{"compound": "AlMoCl6", "space_group": "R-3", "method": "r2SCAN+U+rVV10", "maximum magnetic moment on an individual atom [Bohr magnetons]": 2.10, "magnetisation μ0M [T]": 0.00, "energy by which FM order is favored over the best competing order [meV per magnetic atom]": -63}
{"compound": "(H5O2)(Cl2)Cl", "space_group": "P2/m", "method": "r2SCAN+D4", "crystallographic density Dx [g/cm³]": 1.61, "ΔE vs. competing phases [meV/atom]": 6}
{"compound": "LaCr2Si2C", "space_group": "P4/mmm", "system": "spin polarisation off", "method": "r2SCAN", "E_f [eV atom⁻¹]": -0.35}
{"compound": "lutetium carbodiimide", "space_group": "R32", "method": "r2SCAN+rVV10", "volume per atom [Å^3/atom]": 15.0, "experimental value": "volume 15.16 Å³/atom (293 K, diffraction)"}
{"compound": "CuGaSiSe4", "space_group": "I-4", "method": "HSE06", "computed VBM–CBM gap [eV]": 2.61}
{"compound": "VWCl5", "space_group": "Cm", "method": "r2SCAN+U", "net spin moment [μ_B/atom]": 0.00}
{"compound": "GdH2", "space_group": "Fm-3m", "method": "r2SCAN", "net spin moment [μ_B/atom]": 0.00}
{"compound": "FePdF5", "space_group": "C2/c", "method": "r2SCAN", "net spin moment [μ_B/atom]": 0.00}